First-principles data

Formula & Symmetry & System & Theory & Remark & Result & expt. \\
\hline
hexagonal Hf$_{2}$CAs & P6$_{3}$/mmc, #194 & -2% (0001) biaxial strain & DFT (r2SCAN) & - & ε$_{zz}$ (z normal to the (0001) plane) 1.502 % & - \\
tetragonal MnIr & P4/mmm, #123 & - & hybrid DFT (HSE06) & - & near-Fermi-level density of states (DOS, window half-width ≈ 0.4 eV) 0.791 states/eV per atom; max. atomic spin moment m$_{s}$ 3.878 μ_B & - \\
tetragonal Ga$_{2}$AgRh$_{4}$Fe & P4/mmm, #123 & - & DFT (PBEsol) & - & cell volume per atom 13.7 Å^3/atom & - \\
Cd2Be4Se3Te3 & P3m1 & - & MS-B86bl & - & average electron effective mass 0.19 mₑ & - \\
ZrS3 & Cmcm & +1.5% uniaxial strain along [001], other dimensions held & HSE06+D3 & - & average nearest-neighbour interatomic distance 2.326 Å; minimum first-shell coordination distance d$_{min}$ of Zr 2.605 Å; d$_{max}$ from Zr to its first coordination shell 2.716 Å & - \\
Cs3AuGe4 & Pmmn & - & DFT (r2SCAN) & - & average electron effective mass 0.69 mₑ & - \\
HfSnSe2Te2 & Pm & -3% biaxial strain in the (001) plane, other dimensions held & DFT-LDA & - & near-Fermi-level density of states (DOS, window half-width ≈ 0.4 eV) 0.312 states/eV per atom & - \\
tetragonal TiSiC$_{2}$ & P$\bar{4}$m2, #115 & - & hybrid DFT (HSE06) & - & calculated min. direct gap 1.640 eV; directionally averaged hole effective mass (harmonic mean) 1.260 mₑ & - \\
cubic GaCr & Fd$\bar{3}$m, #227 & constrained to the CrAl lattice & r2SCAN+SOC & - & magnetization M 0.00 μ_B/atom & - \\
L10 FeNi & - & shear strain of +3.38% between the [100] and [001] directions & DFT (PBEsol) & - & average nearest-neighbour interatomic distance 2.453 Å; minimum first-shell coordination distance d$_{min}$ of Ni 2.453 Å; d$_{max}$ from Ni to its first coordination shell 2.513 Å & - \\
Cu9In4 & P-43m & at 2.5 GPa & DFT (PBEsol) & doubtful & volume change -1.856 % & - \\
C36H32O4 & P-1 & - & rVV10 & - & cell volume per atom 9.1 Å^3/atom & volume 9.75 Å³/atom (293 K, diffraction) \\
Nb3Ga2 & P4/mbm & - & PET-OMAD-S (machine-learned potential) & - & cell volume per atom 16.4 Å^3/atom & volume 16.77 Å³/atom (diffraction) \\
orthorhombic silver difluoride & Cmce, #64 & +0.5% (010) biaxial strain & DFT-LDA & - & cell volume per atom 12.9 Å^3/atom & unstrained AgF2 (Pbca): volume 13.59 Å³/atom (diffraction) \\
Y2CoMnO6 & R-3 & - & r2SCAN-L & - & near-Fermi-level density of states (DOS, window half-width ≈ 0.2 eV) 0.166 states/eV per atom; spin polarization around the Fermi energy 99.98 %; max. atomic spin moment m$_{s}$ 3.087 μ_B & - \\
Cs2TcFCl5 & I4mm & - & SevenNet-0 (machine-learned potential) & - & heat of formation -1.60 eV atom⁻¹ & - \\
tetragonal NbCrF$_{6}$ & P4/mmm, #123 & FM & DFT (r2SCAN) & - & heat of formation -3.00 eV atom⁻¹ & - \\
orthorhombic Au$_{2}$U & Cmmm, #65 & - & DFT (PBEsol) & - & heat of formation -0.24 eV atom⁻¹ & - \\
monoclinic Ti$_{2}$KCsO$_{12}$I$_{2}$ & C2, #5 & biaxially strained by +2.4% in the (001) plane, cell otherwise fixed & hybrid DFT (HSE06) & - & calculated min. direct gap 3.649 eV; elastic strain energy 6.721 meV atom⁻¹; ⟨σ$_{∥}$⟩ (tension positive) 2.852 GPa & - \\
monoclinic Fe$_{2}$V$_{3}$ & C2/m, #12 & - & MACE-MPA-0 (machine-learned potential) & - & B$_{0}$ 193 GPa & - \\
rhombohedral Co$_{6}$W$_{7}$ & R$\bar{3}$m, #166 & +2.4% (10$\bar{1}$0) biaxial strain & hybrid DFT (HSE06) & - & calculated bandgap 0.00 eV & - \\
Ta2Mn3Al & P4/mmm & - & vdW-DF-C09 & doubtful: it includes the strain energy of another functional's geometry & heat of formation -0.11 eV atom⁻¹ & - \\
trigonal ZnHg$_{5}$Se$_{5}$Te & P3, #143 & biaxially strained by +3% in the (0001) plane, cell otherwise fixed & Stillinger-Weber (force field) & - & elastic strain energy 18.50 meV atom⁻¹; ⟨σ$_{∥}$⟩ (tension positive) 3.343 GPa & - \\
rhombohedral MoNiF$_{6}$ & R$\bar{3}$, #148 & -1.2% strain applied along the [0001] axis & M06-SX & - & calculated bandgap 2.89 eV & - \\
Zr3N & P6322 & - & MN12-SX & - & calculated bandgap 0.00 eV & - \\
tetragonal Ni$_{6}$FeCr & P4/mmm, #123 & - & PET-OMat-S (machine-learned potential) & - & cell volume per atom 11.1 Å^3/atom & - \\
Mg3CrO6 & R3 & - & hybrid DFT (HSE06) & - & energy at which optical absorption first reaches 10 per micrometre 2.057 eV; reflectivity at 589 nm 37.71 %; index of refraction at 589 nm 4.039; k (589 nm) 0.738; index of refraction at 193 nm 1.686; k (193 nm) 1.662 & - \\
LiGeBiS3 & P3m1 & - & hybrid DFT (HSE06) & - & calculated min. direct gap 1.643 eV; G$_{Hill}$ 13.91 GPa; Hill-averaged Young's modulus 37.80 GPa; C$_{11}$ 95.72 GPa; C$_{12}$ 36.15 GPa; C$_{13}$ 23.21 GPa & - \\
rhombohedral Ag$_{3}$Rb$_{3}$As$_{2}$ & R$\bar{3}$m, #166 & - & DFT (PBEsol) & without LO-TO splitting & highest phonon wavenumber at q = 0 (without LO–TO splitting) 238 1/cm & - \\
tetragonal PbBaCl$_{4}$ & P4/mmm, #123 & - & r2SCANh & - & calculated bandgap 4.31 eV & - \\
tetragonal Ag$_{3}$Ir$_{4}$W & I4/mmm, #139 & - & r2SCAN+rVV10 & - & heat of formation 0.34 eV atom⁻¹ & - \\
trigonal Ag$_{3}$Pt$_{4}$Ir & P3m1, #156 & +0.5% (0001) biaxial strain & DFT (r2SCAN) & doubtful & magnetization M 0.15 μ_B/atom & - \\